MS2 predicts that CdCl2-type manganous chloride (remark: in its own antiferromagnetic order) has a magnetic moment per atom of 0.0 μ_B/atom.
In the lab, SmRh2 (Fd-3m) shows a saturation moment per atom of 0.177 μB (cubic Laves). r2SCAN-L gives SmRh2 (space group Fd-3m) (remark: 4f moments left out) a magnetic moment per atom of 0.0 μ_B/atom.
vdW-DF2 gives C15 HfCo2 (space group Fd-3m) a magnetic moment per atom of 0.4 μ_B/atom.
rev-vdW-DF2 gives iron(III) selenite (space group P6_3/m) (remark: in its own antiferromagnetic order) a magnetic moment per atom of 0.0 μ_B/atom.
Experimentally, Ni2MnIn (Fm-3m) has a saturation moment per atom of 1.11 μB (L2_1). vdW-DF-cx predicts that Heusler Ni2MnIn has a magnetic moment per atom of 1.1 μ_B/atom.
Experimentally, Fe2B (I4/mcm) has a saturation moment per atom of 1.27 μB (CuAl2 type). BLYP gives tetragonal Fe2B (space group I4/mcm) a magnetic moment per atom of 1.3 μ_B/atom.
PBE0 gives hexagonal dicerium trioxide (remark: in its own antiferromagnetic order) a magnetic moment per atom of 0.0 μ_B/atom.
revPBE gives chromium dichloride (space group Pnnm) (remark: it relaxed far from the starting structure; in its own antiferromagnetic order) a magnetic moment per atom of 0.0 μ_B/atom.
r2SCAN+D3 predicts that tetragonal spinel zinc manganese oxide (remark: in its own antiferromagnetic order) has a magnetic moment per atom of 0.0 μ_B/atom.
rev-vdW-DF2 gives dhcp La (space group P63/mmc) a magnetic moment per atom of 0.0 μ_B/atom.
PBE gives cubic elpasolite Cs2KMnF6 a magnetic moment per atom of 0.4 μ_B/atom.
revTPSS gives hexagonal pentatitanium trisilicide a magnetic moment per atom of 0.0 μ_B/atom.
HSEsol gives filled skutterudite CeRu4P12 (remark: in its own antiferromagnetic order) a magnetic moment per atom of 0.0 μ_B/atom.
optB86b-vdW predicts that braunite Mn7SiO12 has a magnetic moment per atom of 0.0 μ_B/atom.
vdW-DF-cx gives chalcopyrite AgFeSe2 (remark: in its own antiferromagnetic order) a magnetic moment per atom of 0.0 μ_B/atom.
B3LYP predicts that cubic niobium-three-tin has a magnetic moment per atom of 0.0 μ_B/atom.
r2SCANh predicts that marcasite iron ditelluride has a magnetic moment per atom of 0.0 μ_B/atom.
In experiments on MnB (Pnma), the saturation moment per atom is 0.96 μB (extrapolated to 0 K). optB88-vdW gives FeB-type manganese monoboride (space group Pnma) a magnetic moment per atom of 0.9 μ_B/atom.
r2SCAN predicts that perovskite potassium trifluoronickelate (remark: in its own antiferromagnetic order) has a magnetic moment per atom of 0.0 μ_B/atom.
PBEsol predicts that C15 LaPt2 (space group Fd-3m) has a magnetic moment per atom of 0.0 μ_B/atom.
PBE+D3 gives LiTi2O4 spinel a magnetic moment per atom of 0.0 μ_B/atom.
When Mn2VAl (Fm-3m) is measured, the saturation moment per atom is 0.455 μB (L2_1). r2SCAN+D3 gives L21 Mn2VAl a magnetic moment per atom of 1.0 μ_B/atom.
As measured, Co2VGa (Fm-3m) has a saturation moment per atom of 0.4825 μB (L2_1 cubic full Heusler, 0 K, vibrating sample magnetometry). vdW-DF3-opt2 gives Co2VGa (space group Fm-3m) a magnetic moment per atom of 0.5 μ_B/atom.
vdW-DF-cx gives rock-salt ytterbium monoarsenide a magnetic moment per atom of 0.0 μ_B/atom.